DFT results

rutile-type silicon(IV) oxide(110) slab, 5.9 Å thick film
functional: LDA
conduction band minimum below the vacuum level: 4.17 eV
experiment: SiO2 (phase not stated): electron affinity 0.9 eV

BiSbSTe2 [C2/m], isolated sheet, 2-layer
functional: PBE0@PBE
conduction band minimum below the vacuum level: 4.05 eV

InGaP2(11-20) slab [P3m1], 6.0 Å thick film
functional: HSE06@PBE
conduction band minimum below the vacuum level: 4.18 eV

Sc4AlN5(010) slab [Immm], 6.6 Å thick film
functional: HSEsol
conduction band minimum below the vacuum level: 2.78 eV

GeAs, sheet
functional: LDA
conduction band minimum below the vacuum level: 4.08 eV

Al2O3 (aluminum(III) oxide) [R3m], (11-20)-oriented surface, 9.1 Å thick film
functional: r²SCAN
conduction band minimum below the vacuum level: 2.85 eV
experiment: Al2O3 (phase not stated): electron affinity 1 eV

rhombohedral germanium(II) selenide [R3m], isolated sheet, 2-layer
functional: HSE06@PBE
remark: doubtful
conduction band minimum below the vacuum level: 4.34 eV
experiment: GeSe (Pnma): electron affinity 4.27 eV (ionisation energy less the band gap)

Ga3Se2S, isolated sheet
functional: PBE
conduction band minimum below the vacuum level: 3.99 eV

alpha-plumbous fluoride(010) slab [Pnma], 5.8 Å thick film
functional: HSE06@PBE
conduction band minimum below the vacuum level: 1.46 eV

GeSi2N4 [P21/m], (100) surface, 13.5 Å film
functional: RPBE+D3
conduction band minimum below the vacuum level: 5.72 eV

CsRbF2(11-20) slab [R-3m], 8.4 Å thick film
functional: PBE
conduction band minimum below the vacuum level: 0.91 eV

In3GaSe4, sheet
functional: PBEsol
remark: doubtful
conduction band minimum below the vacuum level: 4.37 eV

PbCdSeTe(11-20) slab [R3m], 6.4 Å thick film
functional: LDA
conduction band minimum below the vacuum level: 3.61 eV

Ge2SSe [Pmc21], sheet, 3 layers
functional: rev-vdW-DF2
remark: doubtful
conduction band minimum below the vacuum level: 3.68 eV

BiGaCS [R3m], isolated sheet, 1L nanosheet
functional: PBE+D3(BJ)
remark: doubtful
conduction band minimum below the vacuum level: 4.48 eV

perovskite magnesium metagermanate(001) slab [Pnma], 5.0 Å thick film
functional: PBEsol
conduction band minimum below the vacuum level: 3.91 eV

MgTiO3 [C2/m], (001) surface, 5.9 Å film
functional: PBE
conduction band minimum below the vacuum level: 3.24 eV

wurtzite aluminium nitride(10-10) slab, 13.5 Å thick film
functional: TPSS
conduction band minimum below the vacuum level: 2.76 eV
experiment: AlN (wurtzite, P63mc): electron affinity 1.9 eV (298 K)

Pt3S2Se4 [C2/m], isolated sheet, 2-layer
functional: PBE+D3(BJ)
conduction band minimum below the vacuum level: 4.62 eV

Ga2TeS, sheet
functional: r²SCAN
remark: doubtful
conduction band minimum below the vacuum level: 3.72 eV

SnSiO4 [P21/c], (010) surface, 4.6 Å film
functional: PBEsol+D3
conduction band minimum below the vacuum level: 5.83 eV

LiH (lithium hydride) [Fm-3m], (110)-oriented surface, 14.1 Å thick film
functional: PBE+D3
conduction band minimum below the vacuum level: 1.31 eV

SnSb2Te4 [R-3m], sheet, 1 layer
functional: r²SCAN
conduction band minimum below the vacuum level: 4.16 eV

Cs2TeI6 (cesium hexaiodotellurate(IV)) [Fm-3m], (111)-oriented surface, 6.7 Å thick film
functional: r²SCAN
conduction band minimum below the vacuum level: 4.05 eV

KHgSb(11-20) slab [P63/mmc], 7.2 Å thick film
functional: PBE
conduction band minimum below the vacuum level: 3.60 eV

rock salt caesium chloride(001) slab [Fm-3m], 3.4 Å thick film
functional: PBEsol
conduction band minimum below the vacuum level: 1.17 eV

WSSe [P-3m1], isolated sheet, 4-layer
functional: MS2
conduction band minimum below the vacuum level: 3.65 eV

SrCaTi2O6 [I-42m], (100) surface, 10.8 Å film
functional: PBE
conduction band minimum below the vacuum level: 3.75 eV

hexagonal Na3Sb [P63/mmc], (0001) surface, 14.3 Å film
functional: PBE
conduction band minimum below the vacuum level: 2.32 eV
experiment: Na3Sb (P63/mmc): electron affinity 2.1 eV

InGa2N3 [Cm], (010) surface, 15.0 Å film
functional: HSE06@PBE
conduction band minimum below the vacuum level: 4.36 eV

ZnSiN2 (zinc silicon nitride) [R-3m], (11-20)-oriented surface, 8.5 Å thick film
functional: rev-vdW-DF2
conduction band minimum below the vacuum level: 4.40 eV

HgZnTe2 [R3m], (11-20) surface, 11.3 Å film
functional: PBE
conduction band minimum below the vacuum level: 4.26 eV